Calculated properties

At the DFT (r2SCAN) level, enargite-type Cu3SbS4 shows a mean atomic volume of 19 A^3/atom. Experimentally, Cu3SbS4 (I-42m) has a volume of 19.49 Å³/atom (diffraction).